{"compound": "ordered In₀.₅Al₀.₅P₀.₅As₀.₅", "space_group": "P3m1", "method": "HSE", "calculated band gap E_g [eV]": 2.06}
{"compound": "Ge5SiN8", "space_group": "F-43m", "system": "-1.5% biaxial strain in the (111) plane", "method": "r²SCAN", "unit-cell parameter a [Å]": 8.068, "crystallographic density D_x [g cm⁻³]": 6.368, "mean NN distance [Å]": 1.862, "smallest first-neighbour distance of nitrogen [Å]": 1.789, "distance from N to its farthest first-shell neighbor [Å]": 1.991, "ε_zz (z normal to the (111) plane) [%]": 0.461}
{"compound": "K2ZnS2", "space_group": "Ibam", "method": "HSE", "lowest zone-centre optic mode frequency (negative when imaginary) [1/cm]": 83.83}
{"compound": "2H-MoTe2", "space_group": "P63/mmc", "system": "-0.5% uniaxial strain along [1-100]", "method": "r²SCAN+rVV10", "average volume per atom [Å3/atom]": 25.6, "experiment": "unstrained MoTe2 (P63/mmc): volume = 24.96 Å³/atom (diffraction)"}
{"compound": "MgPd₂Ru", "space_group": "P4/mmm", "method": "GGA-PBEsol", "bulk modulus [GPa]": 173}
{"compound": "As₂BiGa₄P", "space_group": "Amm2", "method": "GGA-PBEsol", "shear modulus (VRH average) [GPa]": 34.27, "aggregate Young's modulus Y (VRH) [GPa]": 86.66, "Voigt-Reuss-Hill Poisson ratio ν_VRH": 0.264, "polycrystalline longitudinal sound velocity [km s⁻¹]": 4.310, "shear sound speed (polycrystalline) [km s⁻¹]": 2.439, "Debye temperature from elastic wave velocities [K]": 279.6}
{"compound": "KNaTeBr4Cl2", "space_group": "C2", "method": "HSE", "calculated band gap E_g [eV]": 3.43}
{"compound": "ordered Sr₀.₅Ca₀.₅N₂", "space_group": "C2", "method": "GGA-PBEsol", "average volume per atom [Å3/atom]": 13.7}
{"compound": "ZnAgIn", "space_group": "P4/nmm", "method": "GGA-PBEsol", "DOS near E_F (about ±0.2 eV) [states/eV per atom]": 0.248, "direction-averaged Drude plasma frequency [eV]": 7.288, "ħω_p,ab [eV]": 7.726, "ω_p ∥ c [eV]": 6.320, "direction-averaged ρλ [10⁻¹⁶ Ω m²]": 11.29, "in-plane ρ_0 × λ (⊥ c) [10⁻¹⁶ Ω m²]": 10.06}
{"compound": "V6CO2", "space_group": "P-31m", "method": "PBEsol+DMFT", "maximum dynamically screened moment of a d shell in the paramagnetic state [μ_B]": 0.221, "largest instantaneous d-shell magnetic moment [μ_B]": 1.858, "quasiparticle mass renormalisation": 1.375}
{"compound": "ordered Cd₀.₂Hg₀.₈S₀.₄Se₀.₆", "space_group": "R3m", "method": "GGA-PBEsol", "shear modulus (VRH average) [GPa]": 14.80, "aggregate Young's modulus Y (VRH) [GPa]": 40.73, "second-order elastic constant C11 [GPa]": 79.56, "second-order elastic constant C12 [GPa]": 44.15, "second-order elastic constant C13 [GPa]": 39.50, "second-order elastic constant C33 [GPa]": 85.86}
{"compound": "PPdSr", "space_group": "I4₁md", "system": "uniaxial ε_[100] = -1.5%, ε_⊥ = 0", "method": "r²SCAN", "mean NN distance [Å]": 2.666, "smallest first-neighbour distance of strontium [Å]": 3.173, "distance from Sr to its farthest first-shell neighbor [Å]": 3.221}